Simulation summary

At the PET-OMat-S (machine-learned potential) level, CoNi2Cu [P-6m2, no. 187] shows a formation energy per atom of 0.02 eV atom⁻¹. At the PBE+D3(BJ) level, tantalum dioxide (TaO2) [P6_3/mmc, no. 194] shows a formation energy per atom of -2.28 eV atom⁻¹. According to GGA-PBEsol, TiSn2O6 [C2] has a formation energy per atom of -2.10 eV atom⁻¹. According to PBE+D4, LiCu7O4 [C2/m] (remark: doubtful: it includes the strain energy of another functional's geometry) has a formation energy per atom of -0.54 eV atom⁻¹. At the LAK level, In2PBi [R3m, no. 160] shows a formation energy per atom of -0.20 eV atom⁻¹. According to PET-OMat-S (machine-learned potential), ordered Ga0.5Al0.5N [P3m1, no. 156] has a formation energy per atom of -0.98 eV atom⁻¹. According to LAK, AgIn4AuSn4 [C2, no. 5] (remark: doubtful: it includes the strain energy of another functional's geometry) has a formation energy per atom of 0.15 eV atom⁻¹. At the r²SCAN level, InSc2AlN4 [I-4m2, no. 119] shows a formation energy per atom of -1.32 eV atom⁻¹. According to rev-vdW-DF2, NbSbI [P-6m2, no. 187] has a formation energy per atom of -0.20 eV atom⁻¹. According to rev-vdW-DF2, Ca2GaGe [Amm2, no. 38] has a formation energy per atom of -0.63 eV atom⁻¹. According to RPBE+D3, InGaSb2 [P3m1] has a formation energy per atom of -0.14 eV atom⁻¹. According to GGA-PBE, Ag5PdSn2 [Pmm2] has a formation energy per atom of -0.10 eV atom⁻¹. According to PET-OMat-S (machine-learned potential), MgRuSb2 [R3m, no. 160] (remark: doubtful: it relaxed to a cell whose proportions differ from the given one's by over 8%) has a formation energy per atom of 0.29 eV atom⁻¹. At the GGA-PBEsol level, ordered Hf0.5Ti0.5Se2 [P-4m2, no. 115] (remark: doubtful: it includes the strain energy of another functional's geometry) shows a formation energy per atom of -0.93 eV atom⁻¹. According to PET-OMat-S (machine-learned potential), ZnNiCo4S8 [F-43m, no. 216] has a formation energy per atom of -0.48 eV atom⁻¹. According to MACE-MPA-0 (machine-learned potential), tin dioxide (SnO2) [I-4, no. 82] has a formation energy per atom of -1.48 eV atom⁻¹. As measured, SnO2 (rutile, P42/mnm) has a formation enthalpy of -576.9 kJ/mol.